DFT results

Na$_{3}$Sr$_{3}$AsSb$_{2}$ [P$\bar{6}$2m], pressurized to 1.5 GPa
functional: r²SCAN
frequency of the lowest Γ-point optical mode (negative values denote imaginary frequencies): 89.66 1/cm
orientationally averaged electronic relative permittivity ε$_{r}$,∞: 7.674
orientationally averaged refractive index in the long-wavelength limit: 2.770

AgGaI$_{4}$ [I$\bar{4}$]
functional: GGA-PBEsol
remark: doubtful
electron band mass: 0.42 m_e

Sr$_{2}$YScNi$_{4}$Zn$_{2}$ [C222]
functional: OFR2
remark: doubtful: it includes the strain energy of another functional's geometry
formation energy per atom: -0.18 eV atom⁻¹

TiSe$_{2}$ (titanium diselenide) [P4$_{2}$/mnm]
functional: HSE
atomic volume: 22.5 Å³ per atom
experiment: TiSe2 (P-3m1): volume 21.80 Å³/atom (diffraction)

rhombohedral perovskite lanthanum gallate
functional: HSE
calculated electronic band gap: 5.45 eV
experiment: LaGaO3 (orthorhombic perovskite, Pnma): band gap 4.4 eV

RhSn$_{2}$ [I4/mcm]
functional: r²SCAN
maximum zone-centre vibrational frequency of the computational cell: 228.3 1/cm

fct CoPt, under uniaxial strain of +1% in the [001] direction
functional: HSE
average DOS within approximately ±0.2 eV of the Fermi level: 0.396 states/eV per atom
spin polarisation near the Fermi level: -43.81 %
maximum atom-resolved spin moment: 2.360 Bohr magnetons
experiment: CoPt (P4/mmm): ordered moment 1.7 μB (for Co, on a powder)

TiMo4Al3 [I4/mmm]
functional: EAM (force field)
remark: without LO-TO splitting
top zone-centre optical mode: 283 1/cm

FeBe$_{3}$ [P4/mmm], under uniaxial strain of +0.8% in the [110] direction
functional: PBEsol+DMFT
remark: not the ground state
largest lasting magnetic moment of any d shell in the paramagnetic regime: 0.801 Bohr magnetons
maximum instantaneous local moment of a d shell: 1.680 Bohr magnetons
quasiparticle mass enhancement factor m*/m$_{b}$: 2.384

ZnO (zinc oxide) [P6$_{3}$mc], (11$\bar{2}$0) biaxial strain, ε = -1%
functional: Tersoff (force field)
remark: without LO-TO splitting
top zone-centre optical mode: 699 1/cm

PrRhSi [P4/nmm]
functional: PBEsol+SOC
average DOS within approximately ±0.2 eV of the Fermi level: 2.129 states/eV per atom
maximum atom-resolved spin moment: 1.939 Bohr magnetons
largest single-atom μ$_{orb}$ (magnitude): 1.497 Bohr magnetons

Zr$_{3}$Rh$_{2}$In$_{3}$ [P$\bar{6}$2m]
functional: GGA-PBEsol
remark: without LO-TO splitting
top zone-centre optical mode: 193 1/cm

RuAgZn$_{2}$ [P4/mmm], lattice parameters set to RuCuZn$_{2}$ values
functional: r²SCAN
average nearest-neighbor distance: 2.574 Å
avg. NN distance at the Ag site (12 neighbors): 2.648 Å

Na$_{2}$CdCl$_{4}$ [Cmmm]
functional: r²SCAN
formation energy per atom: -1.80 eV atom⁻¹

TiIrRhIn [I$\bar{4}$m2], (001) biaxial strain, ε = +1%
functional: HSE
frequency of the lowest Γ-point optical mode (negative values denote imaginary frequencies): 137.4 1/cm

TiNbSi$_{4}$C$_{6}$ [Pmm2]
functional: r²SCAN
formation energy per atom: -0.20 eV atom⁻¹